Simulation summary

We ran r2SCAN+D3(BJ) on the neutral Cl vacancy in SrBiO2Cl [P21/m] (30-atom cell) and found that its total spin moment per cell is 1 μ_B and its maximum local spin moment is 0.032 μ_B.
When Cs2Ru4AsP3 [Amm2] is calculated with SevenNet-0 (machine-learned potential), the polycrystalline shear modulus in the Voigt-Reuss-Hill approximation is 17.94 GPa, the Young's modulus (Voigt–Reuss–Hill average) is 47.59 GPa, the highest Gamma-point phonon wavenumber of the calculated cell is 332.7 cm-1, the energy of mixing ΔE_mix (reference states: CsRu2As2 and CsRu2P2, both in space group I4/mmm) is 4.656 meV atom⁻¹, the Poisson's ratio (Hill) is 0.327 and the polycrystalline longitudinal elastic wave velocity vl is 3.443 km/s.
We ran r2SCAN+D4 on the neutral Al vacancy (site 1 of 5) in aluminium nitride (AlN) [R3m] (70-atom cell) and found that its total spin moment per cell is 3 μ_B and its maximum local spin moment is 0.532 μ_B.
We ran SevenNet-l3i5 (machine-learned potential) on FePdP [P4/nmm] and found that its average volume per atom is 12.5 Å³ per atom.
We ran r²SCAN on NiAg5Au2In16 [I222] and found that its average volume per atom is 21.9 Å³ per atom.
When the (10-10) face of Hf2Mn3Ga [P63/mmc] (4.2 Å film) is calculated with SevenNet-l3i5 (machine-learned potential), the surface energy γ is 2.03 J m⁻².
We ran HSE on the (100) surface of Ti5Zn2Al [I4/mmm] (7.9 Å film) and found that its E_vac − EF is 3.91 eV.
When Ti substituting for Ca (next to 6 Ge) in CaInGe [P63/mmc] (1 in 12) is calculated with HSE, the density of states within about 0.4 eV of the Fermi energy is 0.278 states/eV per atom.
When the (110) face of Na3BiO4 [P2/c] (8.5 Å film) is calculated with GGA-PBEsol (remark: doubtful: the gap is so narrow that the bands may be crossed or inverted), the calculated lowest direct bandgap is 0.044 eV. As measured, bulk Na3BiO4 (monoclinic, P2/c) has a band gap of 2.61 eV (powder).
We ran MACE-MPA-0 (machine-learned potential) on Cs2Ga2As2O [C2/m] and found that its ΔHf is -0.87 eV per atom.
When the (100) face of LaTiIr2Ga [I-4m2] (8.1 Å film) is calculated with GGA-PBEsol, the density of states within about 0.2 eV of the Fermi energy is 0.929 states/eV per atom.
When a neutral Mg-on-Zn antisite defect (site 1 of 3) in MgZn5O6 [C2/m] (36-atom cell) is calculated with TM, the calculated largest eigenvalue gap in the neighborhood of the Fermi level is 1.434 eV and the calculated HOMO-LUMO energy gap ΔEHL is 1.434 eV.
We ran r²SCAN on the (100) face of PdIn [C2/m] (17.7 Å film) and found that its surface energy γ is 1.42 J m⁻².
We ran SevenNet-l3i5 (machine-learned potential) on MgYNiCu [F-43m] and found that its frequency of the lowest Γ-point optical mode (negative values denote imaginary frequencies) is 88.11 cm-1.
We ran HSE on the (100) face of Ga2Al3P3Sb2 [Imm2] (8.1 Å film) and found that its ionization potential is 5.68 eV.
We ran PBEsol+D3 on a Ge dopant on an Al site (next to 1 As and 3 P) in Ga5Al2P4As3 [R3m] (1 in 6) (remark: doubtful) and found that its total spin moment per cell is 0.247 μ_B and its maximum local spin moment is 0.044 μ_B.